rock salt GaN with In on 50% of the cation sites, stress-free, one quasi-random Ga24In24N48 cell; LDA (remark: not checked against measurements); unit-cell parameter a: 4.456 angstrom
wurtzite GaN with Sb on 33.3% of the cation sites, stress-free, one quasi-random Ga32Sb16N48 cell; PBEsol (remark: not checked against measurements); unit-cell parameter a: 3.299 angstrom; lattice constant c: 5.571 angstrom
polar orthorhombic (Pca21) HfO2 with Gd on 6.25% of the cation sites and F on 3.12% of the anion sites, stress-free, one quasi-random Hf30Gd2O62F2 cell; LDA (remark: not checked against measurements); unit-cell parameter a: 5.203 angstrom; lattice constant b: 5.005 angstrom; lattice constant c: 5.028 angstrom
layered hexagonal (held flat) AlN with B on 8.33% of the cation sites, with the dopants filling whole columns along c, stress-free, Al44B4N48 cell; LDA (remark: not checked against measurements); unit-cell parameter a: 3.207 angstrom; lattice constant c: 4.154 angstrom
HfO2 (polar orthorhombic Pca2₁) doped with Y on 6.25% of the cation sublattice and charge-balanced by vacancies on 1.56% of O sites, (111) epitaxial film, -2% biaxial strain, alloy modeled by one Hf30Y2O63 SQS; LDA (remark: not checked against measurements); unit-cell parameter a: 5.145 angstrom; lattice constant b: 4.959 angstrom; lattice constant c: 5.005 angstrom
Al0.67Sc0.33N (wurtzite), Ga content 16.7% of cation sites, (0001) epitaxial film, 0% biaxial strain, alloy modeled by one Al24Sc16Ga8N48 SQS; PBEsol (remark: not checked against measurements); unit-cell parameter a: 3.273 angstrom; lattice constant c: 5.039 angstrom
layered hexagonal phase of AlN with a lutetium cation fraction of 16.7%, constrained to stay flat, pinned to the wurtzite polymorph's (0001) surface mesh, biaxial in-plane strain of +1%, cation disorder from a single Al40Lu8N48 SQS; PBEsol (remark: not checked against measurements); unit-cell parameter a: 3.246 angstrom; lattice constant c: 4.494 angstrom
LaNi2AsN (Cmcm), axes a < c < b; r2SCAN; a-axis lattice constant: 3.705 angstrom; lattice parameter b: 11.371 angstrom; lattice parameter c: 6.917 angstrom [experiment: a = 3.716, b = 11.415, c = 6.979 Å (300 K, powder X-ray diffraction, on the paper's own axes)]
layered hexagonal (held flat) ZnO with Mg on 33.3% of the cation sites, clamped to the wurtzite phase's (0001) plane at +2% biaxial strain, one quasi-random Zn32Mg16O48 cell; LDA (remark: not checked against measurements); unit-cell parameter a: 3.269 angstrom; lattice constant c: 4.519 angstrom
Ca3Ti2O7 member of the Ruddlesden-Popper homologous series, (001) film at -2% biaxial strain, space group Cmc21, the ideal Ruddlesden-Popper cell's axes a ≤ b; r²SCAN+rVV10 (remark: not checked against measurements); cell parameter a: 3.747 angstrom; lattice parameter b: 3.747 angstrom; lattice parameter c: 19.770 angstrom; volume per formula unit: 138.80 Å^3; average bond angle at the anions bridging octahedra: 155.6 degrees
Cr-substituted AlN in the zinc blende structure, with a Cr cation site fraction of 16.7%, fully relaxed Al40Cr8N48 supercell, one special quasi-random structure; r²SCAN+rVV10 (remark: not checked against measurements); unit-cell parameter a: 4.387 angstrom
ZrO2 (polar orthorhombic Pca2₁) doped with Zn on 3.12% of the cation sublattice and charge-balanced by vacancies on 1.56% of O sites, (001) epitaxial film, 0% biaxial strain, alloy modeled by one Zr31ZnO63 SQS; r2SCAN (remark: not checked against measurements); unit-cell parameter a: 5.280 angstrom; lattice constant b: 5.070 angstrom; lattice constant c: 5.109 angstrom
wz-GaN:Zn,Zr with 16.7% Zn and 16.7% Zr as percentages of all cation sites, (0001) epitaxial film, -2% biaxial strain, alloy modeled by one Ga32Zn8Zr8N48 SQS; LDA (remark: not checked against measurements); unit-cell parameter a: 3.173 angstrom; lattice constant c: 5.259 angstrom
layered hexagonal (held flat) GaN, clamped to the wurtzite phase's (0001) plane at +2% biaxial strain; r²SCAN+rVV10 (remark: not checked against measurements); unit-cell parameter a: 3.240 angstrom; lattice constant c: 4.860 angstrom
polar orthorhombic (Pca21) ZrO2 with Er on 6.25% of the cation sites and compensating vacancies on 1.56% of the O sites, (001) film at +2% biaxial strain, one quasi-random Zr30Er2O63 cell; PBEsol (remark: not checked against measurements); unit-cell parameter a: 5.370 angstrom; lattice constant b: 5.166 angstrom; lattice constant c: 5.036 angstrom
SrSnO3 perovskite, epitaxial (001) film, in-plane biaxial strain of +3%, orthorhombic Pnma, pseudocubic cell with a ≤ b; PBEsol (remark: not checked against measurements); cell parameter a: 4.166 angstrom; lattice parameter b: 4.166 angstrom; lattice parameter c: 3.959 angstrom; volume per formula unit: 68.69 Å^3; average bond angle at the anions bridging octahedra: 155.8 degrees